First-principles data

1. MgPb2Zn5Te8 in #156: PET-MAD-S 1.6 (machine-learned potential) ΔHf -0.54 eV per atom
2. cinnabar-type CdTe in P3221, on the lattice of HgTe: r2SCAN GH 17.33 GPa, Hill Young's modulus EH 45.01 GPa, elastic modulus C11 56.99 GPa, elastic modulus C12 21.98 GPa, elastic modulus C13 28.93 GPa, elastic modulus C33 63.58 GPa [measured: unstrained CdTe (F-43m): shear modulus 14.2 GPa, Young's modulus 38.4 GPa]
3. Al2TaNbO8 in #8: WC atomic volume 11.9 Å^3/atom
4. L12 ScPt3 in Pm-3m: PBE atomic volume 16.0 Å^3/atom [measured: volume 15.45 Å³/atom (diffraction)]
5. Al4PAs3 in #25, +1.5% biaxial strain in the (001) plane: RPBE (remark: doubtful) conduction-band effective mass 0.33 m_e
6. GdYTe2 in #187, +2.4% biaxial strain in the (11-20) plane: SevenNet-l3i5 (machine-learned potential) strain-induced change in total energy 10.42 meV atom⁻¹, average in-plane stress (σxx + σyy)/2 (tensile > 0) 2.343 GPa
7. Mo4S5Se3 in #6, +0.8% biaxial strain in the (001) plane: GFN1-xTB (tight binding) reciprocal of the direction-averaged inverse hole effective mass 1.599 m_e
8. CsCl-type AgZn: CHGNet 0.3.0 (machine-learned potential) atomic volume 16.1 Å^3/atom [measured: volume 15.72 Å³/atom (diffraction)]
9. Pb2HfTiO6 in #87: SevenNet-l3i5 (machine-learned potential) atomic volume 13.3 Å^3/atom
10. TiZrS4 in P3m1, +0.75% uniaxial strain along [11-20]: WC (remark: doubtful: the gap is so narrow that the bands may be inverted) conduction-band effective mass 0.97 m_e
11. Sr3HfTiO7 in #107: SevenNet-l3i5+D3(BJ) (machine-learned potential) atomic volume 13.9 Å^3/atom
12. WMo3S8 in Imm2: LDA (remark: doubtful: it includes the strain energy of another functional's geometry) ΔHf -1.25 eV per atom
13. CsCl-type BeNi: PBE lattice parameter a 2.611 Å, ρ 6.317 g cm⁻³, mean NN distance 2.261 Å [measured: a = 2.626 Å (CsCl type (B2)), density 6.25 g/cm³ (B2)]
14. PbTiO3 in #140: PBE lattice parameter a 5.606 Å, lattice constant c 7.953 Å, ρ 8.054 g cm⁻³, mean NN distance 2.132 Å, shortest O–neighbor distance in the first coordination shell 1.987 Å, longest O bond length in the first coordination shell 1.988 Å [measured: PbTiO3 (P4mm): density 7.9 g/cm³ (single crystal)]
15. cubic CsPbCl3: LDA atomic volume 33.3 Å^3/atom [measured: volume 35.22 Å³/atom (diffraction)]
16. Cd4TeS3 in #215: Stillinger-Weber (force field) lowest optical phonon frequency at Γ (imaginary shown as negative) 103.0 cm^-1